{"formula": "PtCuAsS2", "sg": "Cmc21", "case": "uniaxially strained by -2.4% along [010]", "xc": "DFT-PBEsol", "volume [Å³/atom]": 17.0, "experimental value": "unstrained PtCuAsS2 (Cmc21): volume 17.45 Å³/atom (diffraction)"}
{"formula": "insoluble anhydrite (CaSO4)", "xc": "MACE-MPA-0 (machine-learned potential)", "volume [Å³/atom]": 13.2, "experimental value": "volume 12.73 Å³/atom (diffraction)"}
{"formula": "Mn3Ir", "sg": "P63/mmc", "case": "+1.6% isotropic strain within the (11-20) plane", "xc": "DFT-PBEsol", "volume [Å³/atom]": 11.5}
{"formula": "Hf2TiTaO8", "sg": "P2/m", "xc": "SevenNet-l3i5 (machine-learned potential)", "volume [Å³/atom]": 12.1}
{"formula": "CdHgSSe", "sg": "P3m1", "xc": "PET-OMAD-S+D3(BJ) (machine-learned potential)", "volume [Å³/atom]": 25.9}
{"formula": "InGa4AlAs6", "sg": "P3m1", "xc": "PET-OMat-S (machine-learned potential)", "volume [Å³/atom]": 24.7}
{"formula": "YPbPS", "sg": "P4/mmm", "case": "+1.2% isotropic strain within the (001) plane", "xc": "SevenNet-0 (machine-learned potential)", "volume [Å³/atom]": 25.0}
{"formula": "FeCo6Pt", "sg": "P4/mmm", "case": "+1.5% isotropic strain within the (110) plane", "xc": "EAM (force field)", "volume [Å³/atom]": 11.7}